Calculated properties

Formula, Symmetry, System, Method, Remark, Highest spin magnetic moment among all atomic sites [Bohr magnetons], experimental value
Ba3LaRu2O9, "P63/mmc, #194", -, r2SCAN+rVV10, -, 0.870, "ordered moment 1.4 μB (6-layer polytype, for Ru, 1.6 K, neutron powder diffraction)"
GdDyV2O8, "I-4m2, #119", -, r²SCAN, -, 6.872, -
Y2CrMnO6, P21/c, "(010) surface, 11.3 Å film", r2SCAN+rVV10, not the ground state, 3.375, -
Rb2NiCl5, "I4mm, #107", -, r²SCAN, -, 0.853, -
ScIn2CrO6, "R3, #146", -, r2SCAN+rVV10, -, 2.585, -
KNaSmTaO5, "P4/nmm, #129", -, TASK, -, 4.936, -
CuC4N2H4Cl2, "C2/m, #12", "two-dimensional (2D) nanosheet, 2 layers", BEEF-vdW, -, 0.524, -
(100) CaMnFeSi2 surface, "I-4m2, #119", 3.8 Å film, BLYP, -, 3.392, -
LiBa4Ru3O12, Im-3m, -, HSEsol, "not the ground state; doubtful: a missing or small moment may come from starting with too little spin, or none", 0.445, -
(110) LaCu2F6 surface, "C2/m, #12", 3.7 Å film, HSE06, -, 0.434, -
BaTiF5, "C2/c, #15", -, r²SCAN, -, 0.759, -
NiSe2O5, C2/c, -, LDA, -, 1.538, -
Ba3NiO4, "R-3c, #167", "substitutional Ti impurity at the Ni site (Ti_Ni), 1 in 4", BEEF-vdW, "doubtful: the run may have ended in a false, metastable or unconverged electronic or spin state", 1.181, -
calcium iodide (CaI2), "R-3m, #166", "substitutional Se impurity at the I site (Se_I), 1 in 24", HSE06+D3, "doubtful: differences from other cells or methods may come from unequal k-meshes, smearings or other settings", 0.499, -
SrCa2N2, "P-3m1, #164", "substitutional Si impurity at the N site (Si_N), 1 in 12", r²SCAN, doubtful, 0.420, -
(110) VGeO4 surface, "I41md, #109", 8.9 Å film, HSE06, -, 1.032, -